crystal; symmetry; system; method; remark; result; observed
Zn5Au2Ca; #71; (010) face, thickness t = 11.1 Å; SevenNet-l3i5 (machine-learned potential); -; surface energy 0.68 J/m²; -
Rh2Al5; P63/mmc; -; HSEsol; -; N(E) within ~0.4 eV of E_F 0.109 states/eV per atom; -
PdZn3; I4/mmm; (100) surface, 9.4 Å film; hybrid DFT (HSE06); doubtful; N(E) within ~0.2 eV of E_F 0.205 states/eV per atom; -
MnFePt2Ni8; C2/m; -; PBEsol+DMFT; -; "maximum long-time d-shell magnetic moment in the paramagnetic phase 3.710 μB; maximum instantaneous local moment of a d shell 3.844 μB"; -
PtCs2IClBr2; #6; -; DFT-PBEsol; doubtful; directional harmonic mean hole mass ⟨1/m_h*⟩⁻¹ 2.566 m0; -
YMg5Ba4; -; (110) slab, roughly 12 angstroms thick, using the ordered phase's crystallographic axes; vdW-DF2; -; N(E) within ~0.2 eV of E_F 1.133 states/eV per atom; -
TaFeMn2O6; #146; -; LDA+U; -; maximum spin magnetic moment on a single atom 4.563 μB; -
rhombohedral aluminum carbide; -; manganese-for-aluminum substitution (Mn(Al)) (site 2 of 2), 1-in-16 replacement; hybrid DFT (HSE06); -; "calculated widest band gap in the vicinity of the Fermi level 1.107 eV; calculated occupied-unoccupied gap 0.000 eV; total spin magnetic moment of the cell 4 μB; maximum spin magnetic moment on a single atom 3.980 μB"; undoped Al4C3 (R-3m): band gap = 2.3 eV (single crystal, optical absorption)
W5Ta7; #65; neutral antisite tantalum on the tungsten sublattice (Ta(W)) (next to 8 Ta), W-rich limit, 24-atom supercell; hybrid DFT (HSE06); doubtful: it includes the strain energy of another functional's geometry; formation energy 0.48 eV; -
Bi6Ca4O13; #38; neutral oxygen vacancy (V(O)) (site 1 of 5), 46-atom supercell, referenced to the pure elements; vdW-DF-C09; doubtful: it includes the strain energy of another functional's geometry; formation energy 1.87 eV; -
La2S3; C2/m; (010) surface, 18.9 Å film; DFT (r2SCAN); -; calculated smallest valence-to-conduction band gap at the same k-point 2.609 eV; bulk La2S3 (γ, Th3P4-defect structure, I-43d): optical gap = 2.9 eV
CuScOS; #166; chlorine-for-oxygen substitution (Cl(O)), 1-in-8 replacement; r2SCAN+D3(BJ)-ATM; -; "calculated widest band gap in the vicinity of the Fermi level 0.759 eV; calculated occupied-unoccupied gap 0.759 eV"; -
InMo3S3; #176; -; SCAN+rVV10; doubtful: it includes the strain energy of another functional's geometry; E_f -0.60 eV atom⁻¹; -
Ta3Sc2C4; #12; (001) face, thickness t = 20.6 Å; hybrid DFT (HSE06); doubtful: it includes the strain energy of another functional's geometry; surface energy 1.76 J/m²; -
tritin tetroxide; #14; -; LDA+U+SOC; -; "calculated widest band gap in the vicinity of the Fermi level 1.766 eV; calculated occupied-unoccupied gap 1.766 eV"; Sn3O4 (P21/c): band gap = 2.61 eV (nanostructure, diffuse reflectance)
SnZnRh; #216; nickel-for-zinc substitution (Ni(Zn)), 1-in-8 replacement; hybrid DFT (HSE06); -; ΔE_sub 0.96 eV; -